Computed values

pyrochlore yttrium dititanate (space group Fd-3m), gap: HSE06, wavelength: 589, thickness: 500 / r2SCAN with independent particles and HSE06's gap, at long wavelengths / long-wave refractive index by independent particles 2.18 / long-wave birefringence by independent particles 0.000 [expt.: refractive index 2.34 (quoted bulk value)]
CsGaS2-mC16 (space group C2/c), gap: HSE06, wavelength: 589, thickness: 500 / r2SCAN with independent particles and HSE06's gap, at long wavelengths / long-wave refractive index by independent particles 1.96 / long-wave birefringence by independent particles 0.110
boron carbide (space group Cm), gap: HSE06, wavelength: 589, thickness: 500 / r2SCAN with independent particles and HSE06's gap, at long wavelengths / long-wave refractive index by independent particles 2.58 / long-wave birefringence by independent particles 0.051 [expt.: B4C (trigonal, R-3m): refractive index 3.231 (at 589 nm)]
MgCa<sub>4</sub>O<sub>5</sub> (space group I4), gap: HSE06, wavelength: 589, thickness: 500 / r2SCAN with independent particles and HSE06's gap, at long wavelengths / long-wave refractive index by independent particles 1.81 / long-wave birefringence by independent particles 0.002
orthorhombic CsSm2CuSe4 (space group #63), gap: HSE06, wavelength: 589, thickness: 500 / r2SCAN with independent particles and HSE06's gap, at long wavelengths / long-wave refractive index by independent particles 2.50 / long-wave birefringence by independent particles 0.131
ordered BeSiAs<sub>0.5</sub>P<sub>1.5</sub> (space group C2), gap: HSE06, wavelength: 589, thickness: 500 / r2SCAN with independent particles and HSE06's gap, at long wavelengths / long-wave refractive index by independent particles 2.95 / long-wave birefringence by independent particles 0.023
LuRbO<sub>2</sub> (space group R-3m), gap: HSE06, wavelength: 589, thickness: 500 / r2SCAN with independent particles and HSE06's gap, at long wavelengths / long-wave refractive index by independent particles 1.86 / long-wave birefringence by independent particles 0.057
Ca<sub>2</sub>PN<sub>3</sub> (space group Cmce), gap: HSE06, wavelength: 589, thickness: 500 / r2SCAN with independent particles and HSE06's gap, at long wavelengths / long-wave refractive index by independent particles 2.13 / long-wave birefringence by independent particles 0.072